DFT results

* ordered Sn0.2Si0.8C (P3m1), -3% uniaxial strain along [1-100], other dimensions held: HSE06 hybrid DFT calculated bandgap energy 1.1 eV
* Na2PdI6 (I4/mmm): MS2 calculated bandgap energy 0.3 eV
* TaNbP2 (P-3m1): DFT-LDA calculated bandgap energy 0.0 eV
* ScNbO4 (scandium niobate) (Cmmm), +2.4% shear strain between [100] and [001]: HSEsol calculated bandgap energy 3.5 eV; vs measured: unstrained ScNbO4 (monoclinic wolframite-type, P2/c): band gap = 4.8 eV (powder, UV-vis diffuse reflectance)
* ordered Ge0.25Si0.75O2 (P3), -1% biaxial strain in the (0001) plane: PBE0@PBE calculated bandgap energy 7.5 eV
* Na5MnO5 (C2/c), no spin: HSE06 hybrid DFT calculated bandgap energy 1.6 eV
* BiSbS2I2 (Pmn21), +1.5% uniaxial strain along [100], other dimensions held: HSE06+D3(BJ) (remark: doubtful: the step to a band edge, which was taken from another method's bands, may not hold here) calculated bandgap energy 2.3 eV
* WSe3 (tungsten triselenide) (P-421m): HSE06@PBE calculated bandgap energy 1.4 eV
* SbGaS2Te (Imm2): mBJ calculated bandgap energy 0.3 eV
* rock salt strontium sulphide, +3% uniaxial strain along [001]: LAK calculated bandgap energy 3.2 eV; vs measured: unstrained SrS (Fm-3m): band gap = 4.1 eV
* Y3AlO6 (R3), -1.6% biaxial strain in the (0001) plane: HSE06@PBE calculated bandgap energy 6.7 eV
* Sn5SSeTe3 (I4mm): DFT (PBE) (remark: doubtful: the gap is so narrow that the bands may be crossed or inverted) calculated bandgap energy 0.1 eV
* ordered Ge0.125Si0.875 (P-4m2): DFT-LDA calculated bandgap energy 0.5 eV
* In2CuSn (P3m1): DFT (PBE) calculated bandgap energy 0.0 eV
* Co3Ag2Cu (P3m1): DFT (PBEsol) calculated bandgap energy 0.0 eV
* h-tungstic oxide (P6/mmm): PBE0@PBE calculated bandgap energy 2.8 eV; vs measured: WO3 (P6/mmm): band gap = 2.81 eV (nanostructure, UV-vis diffuse reflectance)